Computed values

r2SCAN run on AgCu2TaSe4 (001) surface (P-42m, no. 111) finished: ionization potential = 4.5 eV
Meep, on r²SCAN with the gap of HSE06 run on Bi2SnS4 (Pnma, no. 62) finished: wire-grid extinction ratio at 365 nm = 50.3 dB, wire-grid transmittance at 365 nm = 57 %
r²SCAN+rVV10 run on TiO2 (Pn-3m) finished: net magnetic moment = 0.0 μB per atom
r²SCAN+rVV10 run on LiCdGa3As4 (211) surface (P-43m, no. 215) finished: surface energy = 0.9 J/m²
a fit to the RPA's screening (on r²SCAN's bands) run on Cs4NiPdSbP3 (P21/m, no. 11) finished: inverse range of the screening = 1.13 Å⁻¹
r2SCAN run on HgGaAlGeAs4 (001) surface (P-421m, no. 113) finished: surface energy = 0.7 J/m²
r2SCAN run on Ta9W (P4/m, no. 83) finished: shear modulus = 70 GPa, Young's modulus = 189 GPa
r2SCAN run on C49 titanium disilicide (021) surface (Cmcm, no. 63) finished: work function = 4.8 eV [measured: TiSi2 (Fddd): work function 4.53 eV (photoemission in ultrahigh vacuum)]
r²SCAN+U run on AlW3O8 (P-1, no. 2) finished: volume = 11 Å³ per atom
HSE06 run on C2ON2 (Pbcn, no. 60) finished: computed least direct gap = 6.68 eV
r²SCAN+U+rVV10 run on Na2WOF6 (Cm, no. 8) finished: volume = 14 Å³ per atom
HSE06 run on Pd2Se3 (Pmmn, no. 59) finished: computed band gap = 0.9 eV
Boltzmann equation in the hybrid HSE06 run on calcite-type FeBO3 (R-3c), temperature: 300 finished: mean width of the phonons, as a share of their frequency, at 300 K by the Boltzmann equation in HSE06 = 1.17 %, share of the lattice thermal conductivity that is tunnelling between modes at 300 K by the Boltzmann equation in HSE06 = 2.41 %
r2SCAN run on Pb2GaSbSe5 (Pnma, no. 62) finished: shear modulus = 10 GPa, Young's modulus = 26 GPa
r²SCAN+rVV10 run on Rb10Ag3O4 (R-3m) finished: volume = 27 Å³ per atom
r²SCAN, at 300 K with vibrations run on CaThTa2O8 (C2, no. 5) finished: volume at 300 K with vibrations by r2SCAN = 13.11 Å³ per atom
r²SCAN+DMFT at 600 K, paramagnetic run on LuV(BO3)2 (R-3, no. 148), double counting: following, kelvin: 600 finished: paramagnet's gap by DMFT = 2.1 eV, paramagnet's largest lasting local moment along one axis by DMFT = 1.98 μB, largest instantaneous local moment along one axis by DMFT = 2.14 μB
r2SCAN run on Ti7Si4N13 (R-3m) finished: width of the clear window above the lowest plasmon = 0.00 eV, width of the hyperbolic range of photon energy = 0.58 eV, chroma C* = 31, lightness L* = 40, redness a* = 25, yellowness b* = -17
Boltzmann equation in r²SCAN, with Cd's mass set to 200.6 run on Cu2CdSiTe4 (I-4, no. 82), temperature: 300, mass of: Cd, mass: 200.6 finished: share of the lattice thermal conductivity that is tunnelling between modes at 300 K by the Boltzmann equation in r2SCAN, with one element's mass changed = 2.43 %, share of the heat-carrying phonons' scattering that is by four-phonon collisions at 300 K by the Boltzmann equation in r2SCAN, with one element's mass changed = 11.9 %, free path beyond which half of the heat is carried at 300 K by the Boltzmann equation in r2SCAN, with one element's mass changed = 104.8 nm, lattice thermal conductivity along a at 300 K by the Boltzmann equation in r2SCAN, with one element's mass changed = 2.93 W/(m K), lattice thermal conductivity along b at 300 K by the Boltzmann equation in r2SCAN, with one element's mass changed = 2.93 W/(m K), lattice thermal conductivity along c at 300 K by the Boltzmann equation in r2SCAN, with one element's mass changed = 2.57 W/(m K)
r2SCAN run on PbLaBi3Nb2O11Te (012) surface (C2/m, no. 12) finished: work function = 4.3 eV
r2SCAN run on manganese carbodiimide (MnCN2) (I-42d, no. 122) finished: largest atomic moment = 3.69 μB, magnetisation = 0.00 T, lead of parallel spins over the best other order = -485.9 meV per magnetic atom
phonons at Γ and the response to a field (r²SCAN) run on Ti3Co2Cu2Sb4 (P-4m2, no. 115), temperature: 300, bands: hse06, carriers: electrons, doping: 19 finished: static permittivity, as AMSET was given it = 29.0, polar phonon's effective energy = 30 meV
r2SCAN run on Na2Ca2N (P-3m1, no. 164), spin-orbit: if heavy finished: resistivity at 300 K of a square wire 8 nm wide in r2SCAN, with any correction for spin-orbit coupling = 16.6 μΩ cm
r²SCAN+U run on Mg3FeAlGeO8 (R3m) finished: density = 4.23 g/cm³, energy above competing phases = 52 meV/atom
r2SCAN run on Sr3Mg2CdZn3Sb6 (10-10) surface (P31m, no. 157) finished: surface energy = 0.5 J/m²
HSE06 run on LiBeP (P63mc) finished: computed band gap = 2.1 eV
PBEsol run on BaAg8 (Imm2, no. 44) finished: net magnetic moment = 0.0 μB per atom
r²SCAN+rVV10 run on TlSbSeS (001) surface (P-1, no. 2) finished: surface energy = 0.3 J/m²
r2SCAN run on Ti4CAs3 (P63/mmc, no. 194) finished: density = 5.82 g/cm³, energy above competing phases = 78 meV/atom, cohesive energy = 5.33 eV/atom, states at Fermi level = 0.60 per eV per atom
r2SCAN run on dicobalt phosphide (Co2P) (P-6, no. 174) finished: formation energy = -0.4 eV per atom [measured: Co2P (Pnma): formation enthalpy -44.8 kcal/mol (298 K)]
r²SCAN+U run on BiMnGeO5 (Pbam, no. 55) finished: density = 7.27 g/cm³
r²SCAN+U run on brownmillerite-type La2Co2O5 finished: net magnetic moment = 0.0 μB per atom